PBEsol predicts that tetragonal Al2CuAgSe4 [No. 82] has a mean electron mass of 0.11 m_e.
PBEsol gives Mg [I4/mmm] (remark: doubtful) a mean Fermi velocity of 10.42 10⁵ m/s.
PET-MAD-S 1.6 (machine-learned potential) gives monoclinic GeSi2N4 [No. 6] a volume of 11 Å³/atom.
PBE predicts that orthorhombic Hg2Be [No. 38] (using the BeZn2 cell parameters) has a mean distance to the nearest neighbour of 2.449 Å and a mean distance from the Hg site to its 12 nearest neighbours of 2.648 Å.
PBEsol gives rhombohedral HfTiCN [No. 160] a density of states within about 0.2 eV of the Fermi level of 0.297 states/eV per atom and a mean Fermi velocity of 6.681 10⁵ m/s.
PBEsol predicts that chalcopyrite LiInTe2 [I-42d] has a volume of 33 Å³/atom.
LDA predicts that WMoO6 [Imma] (+0.5% biaxial strain in the (100) plane) has an energy relative to the unstrained cell of 1.070 meV/atom and a mean in-plane stress, positive in tension of 2.466 GPa.
r²SCAN predicts that orthorhombic Al4P3As [No. 38] (using the Al4P3Sb cell parameters) has a mean electron mass of 0.32 m_e.
HSEsol gives wurtzite InN a theoretical smallest direct gap of 0.684 eV. In the lab, InN (P63mc) shows a band gap of 0.71 eV (10 K).
HSE06 gives tetragonal GaCuSeTe [No. 107] a theoretical band gap of 0.0 eV. As measured, GaCuSeTe (I-42d) has a band gap of 1.4 eV (film, optical transmittance and reflectance).
PBEsol predicts that HfZrTi2Si4 [Pm] (+3.6% biaxial strain in the (001) plane) has a volume of 16 Å³/atom.
PBEsol predicts that monoclinic SnSi2O6 [No. 5] has a volume of 14 Å³/atom.
PBE gives Au4PbSnP4 [Amm2] a longest distance from Sn to its first shell of neighbours of 3.320 Å.
PBEsol gives orthorhombic Sn2HfGeO8 [No. 47] a lattice constant a of 3.134 Å, a lattice constant b of 6.662 Å, a lattice constant c of 6.692 Å, a density of 7.329 g/cm³, a mean distance to the nearest neighbour of 2.005 Å and a shortest distance from Ge to its first shell of neighbours of 1.949 Å.
PBEsol gives a sheet of MoSeTe (+4.8% equibiaxial in-plane strain) (remark: doubtful) an electron affinity of 4.7 eV.
PBE predicts that Cr3SnAs7 [P-1] has a largest spin moment on one atom of 3.190 μB.
r²SCAN predicts that orthorhombic ZrGe2SiO8 [No. 38] has an energy relative to the Pmmm order of -21.41 meV/atom.
PBEsol predicts that trigonal HfKCsF6 [No. 156] (+2.4% equibiaxial strain in (0001), other strain components zero) has an energy relative to the unstrained cell of 2.012 meV/atom and a mean in-plane stress, positive in tension of 1.217 GPa.
LDA gives rhombohedral InScY2N4 [No. 160] (remark: doubtful: it includes the strain energy of another functional's geometry) an energy of formation of -1.6 eV/atom.
PET-OMat-S (machine-learned potential) predicts that rhombohedral ZnHgS2 [No. 160] has a lowest optical phonon at the zone centre (negative if imaginary) of 41.51 cm⁻¹.
PBE predicts that rhombohedral Co4GeSi3 [No. 146] (+1% uniaxial strain parallel to [1-100]) has a lattice constant a of 6.379 Å, a lattice constant c of 7.797 Å, a density of 7.165 g/cm³, a mean distance to the nearest neighbour of 2.337 Å, a shortest distance from Si to its first shell of neighbours of 2.324 Å and a longest distance from Si to its first shell of neighbours of 2.813 Å.
PBEsol gives monoclinic SiGe5N8 [No. 6] (remark: doubtful) a hole mass (harmonic mean over directions) of 5.841 m_e.
PET-OMAD-S (machine-learned potential) predicts that rhombohedral Cd7SeTe6 [No. 166] has a bulk modulus of 54 GPa.
PBE predicts that orthorhombic Pb2SbNbO6 [No. 38] (remark: doubtful) has a mean electron mass of 0.59 m_e.